Experiment gives Ru2Si3 (Pbcn) a = 10.991, b = 8.905, c = 5.495 Å (diffraction, on the paper's own axes). We ran optB86b-vdW on orthorhombic diruthenium trisilicide and found that its a-axis length is 11.103 Å, its lattice constant b is 8.985 Å and its c lattice constant is 5.556 Å.

Measurements on CdF2 (Fm-3m) find a zone-centre LO phonon of 384 cm⁻¹ (fluorite, single crystal, 295 K). When cubic cadmium(II) fluoride is calculated with r2SCAN, the frequency of the highest optical mode at Γ with LO–TO splitting is 387 1/cm and the LO(Γ) frequency is 387 1/cm.

We ran RPBE on NaYbS2 (sodium ytterbium sulfide) in R-3m, #166 and found that its Yb spin magnetic moment ms is 0.53 μB.

When Sr2ZnSn2OS6 in P-42_1m, #113 is calculated with PBE, the enthalpy of formation is -1.2 eV/atom.

We ran r2SCAN on LiGaO2 in Pna21 and found that its cohesive energy (Ec) is 4.74 eV/atom.

Experiment gives GaTe (C2/m) a band gap of 1.65 eV (micro-photoluminescence). We ran r2SCANh on monoclinic gallium(II) telluride (on the r2SCAN+rVV10 structure) and found that its calculated direct band gap is 1.81 eV.

Experiment gives CuFeS2 (I-42d) a formation enthalpy of -194.9 kJ/mol, or -0.505 eV/atom (chalcopyrite, 298.15 K). We ran PBE+D3 on copper iron disulfide in I-42d, #122 (remark: D3 may have made this false) and found that its enthalpy of formation is -0.4 eV/atom.

Experiment gives CaWO4 (I41/a) a C33 of 125 GPa (scheelite, single crystal, 298 K), a C44 of 34 GPa (single crystal, 293 K) and a C66 of 47.7 GPa (4.2 K, ultrasound velocities). When CaWO4 in I41/a is calculated with optB88-vdW, the elastic stiffness coefficient c33 is 131 GPa, the elastic stiffness coefficient c44 is 32.9 GPa and the elastic stiffness coefficient c66 is 40.0 GPa.